Simulation summary

formula, space group, system, theory, remark, result, lab value
trigonal Pb₂Si₄C₃Ge₃, P3m1, at 1.5 gigapascals, rev-vdW-DF2, -, density of electronic states g(E) within roughly 0.4 eV on either side of the Fermi level 0.221 states/eV per atom, -
Li2InSb, P4/mmm, +1.6% biaxial strain in the (001) plane, GGA-PBEsol, doubtful, avg. Fermi velocity v_F 9.562 10⁵ m/s, -
AgCoO2, R-3m, +1.5% uniaxial strain along [0001], PBE+U, -, E(ε) − E(0) 2.668 meV atom⁻¹; uniaxial normal stress (compression negative) 5.207 GPa, -
orthorhombic Zr₂SrBaO₆, Pmm2, -, GGA-PBEsol, -, calculated energy gap 3.22 eV, -
tetragonal PtAl₂, P4/mmm, -, GGA-PBE, -, V/N 17.8 Å³ per atom, PtAl2 (Fm-3m): volume 17.20 Å³/atom (diffraction)
orthorhombic Al₂LiNaSe₄, C222₁, -, GGA-PBE, -, m_e* 0.26 m0, -
orthorhombic Zr₃S₄, Cmmm, -1.5% (100) biaxial strain, GGA-PBE, -, a-axis length 7.484 Å; b-axis lattice constant 10.04 Å; cell length c 3.610 Å; crystallographic density D_x 4.918 g cm⁻³; mean nearest-neighbour distance 2.553 Å; minimum first-shell distance around Zr 2.511 Å, -
monoclinic Zn₂HgBeTe₄, C2, "+2.4% (001) biaxial strain, out-of-plane dimension fixed", HSE06@PBE, -, "calculated direct gap E_g,dir 1.538 eV", -
tetragonal NbBa₂BiO₆, P4/mmm, -, SevenNet-l3i5 (machine-learned potential), -, ΔH_f -2.30 eV per atom, -
trigonal TiS₂, P3̄m1, "+3% (0001) biaxial strain, out-of-plane dimension fixed", LDA, -, avg. Fermi velocity v_F 3.114 10⁵ m/s; E(ε) − E(0) 17.59 meV atom⁻¹; mean in-plane stress σ_∥ (positive = tensile) 5.238 GPa, -
orthorhombic Ni₂PdPt₃Co₂, Pmm2, -2% (100) biaxial strain, MACE-MPA-0 (machine-learned potential), -, V/N 13.3 Å³ per atom, -
In3GaO6, R3, +1.6% biaxial strain in the (10-10) plane, CHGNet 0.3.0 (machine-learned potential), -, E(ε) − E(0) 3.652 meV atom⁻¹; mean in-plane stress σ_∥ (positive = tensile) 2.981 GPa, -
orthorhombic GaTlPAs, Pmm2, +1.5% (001) biaxial strain, AM05, without LO-TO splitting, highest-frequency Γ mode without LO–TO splitting 298 cm^-1, -
rhombohedral ZnK₄P₂, R3̄m, -, GGA-PBEsol, doubtful, mean clamped-ion dielectric constant 4.730, -
ZrSi, Cmmm, -, r²SCAN, -, ΔH_f -0.56 eV per atom, "ZrSi (phase not stated): formation enthalpy -160 kJ/mol, or -0.81 eV/atom"
GeSe, -, "sheet, at the lattice parameters of GeS", GGA-PBEsol, -, EA 3.52 eV, -
trigonal ordered Mg₀.₅Zn₀.₅O, P3m1, -1% uniaxial deformation along [0001], rigid-ion Morse (force field), without LO-TO splitting, highest-frequency Γ mode without LO–TO splitting 637 cm^-1, -
cubic KCsTeCl₆, F4̄3m, +1.5% (111) biaxial strain, PET-MAD-S 1.6 (machine-learned potential), -, E(ε) − E(0) 1.017 meV atom⁻¹; mean in-plane stress σ_∥ (positive = tensile) 0.344 GPa, -
monoclinic SbAl₅PAs₅, Cm, -, r²SCAN+D4, -, V/N 23.3 Å³ per atom, -
face-centered cubic Ir, -, -, rev-vdW-DF2, -, bulk modulus 366 GPa, bulk modulus 355 GPa (fcc)
body-centered cubic Sr, -, +1.6% (001) biaxial strain, r²SCAN, -, density of electronic states g(E) within roughly 0.2 eV on either side of the Fermi level 1.223 states/eV per atom, -
hexagonal ordered Sc₀.₆₂₅Al₀.₃₇₅N, P6̄m2, "75% unlike-species pairs, P6̄m2 ordering", GGA-PBEsol, -, V/N 12.0 Å³ per atom, -
monoclinic ordered Ge₁.₅Si₁.₅N₄, C2, -1.2% (010) biaxial strain, GGA-PBE, -, V/N 10.5 Å³ per atom, -
trigonal ordered In₀.₅Ga₀.₅Se, P3̄m1, -, PBE+D3(BJ), -, bulk modulus 28 GPa, -
Ti2CrPt, Fm-3m, on the lattice of Ti2MoPt, GGA-PBEsol, -, mean nearest-neighbour distance 2.690 Å; Cr-site bond length averaged over the 8 nearest neighbours 2.690 Å, -
Ge2Ga2S5, P-3m1, -, LDA, -, ΔH_f -0.52 eV per atom, -
monoclinic TaScO₄, P2₁, at the lattice parameters of YTaO₄, mBJ, doubtful, m_e* 3.53 m0, -
rhombohedral Ti₂BiNaO₆, R3, +1.6% uniaxial deformation along [0001], GLLB-SC, -, "calculated direct gap E_g,dir 4.747 eV", "unstrained Ti2BiNaO6 (alloy, R3c): band gap 3.26 eV (diffuse reflectance)"
rhombohedral SnHfMn₂O₆, R3, -, LDA+U, -, m_e* 0.35 m0, -
SrSi2, I4/mmm, -, r²SCAN, -, density of electronic states g(E) within roughly 0.2 eV on either side of the Fermi level 0.370 states/eV per atom; avg. Fermi velocity v_F 5.071 10⁵ m/s; single-crystal elastic constant C11 47.58 GPa; single-crystal elastic constant C12 15.35 GPa; single-crystal elastic constant C13 -4.48 GPa; single-crystal elastic constant C33 118.9 GPa, -
cubic perovskite CaCsCl₃, Pm3̄m, -1.5% (110) biaxial strain, r²SCAN+rVV10, -, "calculated direct gap E_g,dir 6.236 eV", -
hexagonal ordered Ni₂Ge₀.₇₅Si₀.₂₅, P6̄m2, -, MACE-MPA-0 (machine-learned potential), -, V/N 11.7 Å³ per atom, -